Compound, Space group, System, Theory, Remark, Theoretical E_gap [eV], measured
GaNdSrO4, Aem2, -, HSE06, 4f levels left out, 5.1, -
BiAl2Sb, Pmc21, -, r²SCAN, -, 0.9, -
GeSi15C16, P3m1, -, HSE06+D3, -, 2.8, -
NbCuRb2Te4, Fddd, -, DD-r2SCANH with spin-orbit coupling, -, 1.5, -
Sn3Sc4O12, P-1, -, DD-r2SCANH with spin-orbit coupling, -, 5.8, -
Al3CuPN5, P-421m, -, r²SCAN, -, 1.9, -
Lu2BaTe4, R-3m, -, G0W0 with spin-orbit coupling, -, 1.5, -
RbLuO2, P63/mmc, -, HSE06, -, 5.3, -
beryllium silicon nitride (BeSiN2), Pna21, start: r²SCAN, GW (G0W0@r2SCAN), -, 6.4, -
ZnSBr2, C2, -, HSE06, -, 3.5, -
BaAl2O7B2, P21/m, -, HSE06, -, 6.2, BaAl2O7B2 (R32): optical gap = 6.19 eV
Zn2SrN2, Pnma, -, HSE06, -, 1.7, Zn2SrN2 (P-3m1): band gap = 1.6 eV (powder)
Be4TiN4, C2/c, -, HSE06, -, 2.2, -
La3TaSe3S4, P63, -, HSE06, -, 2.0, -
Ga2MgGeP4, Pc, -, HSE06, -, 1.7, -
BiCaO2Cl, P21/m, -, HSE06, -, 4.6, -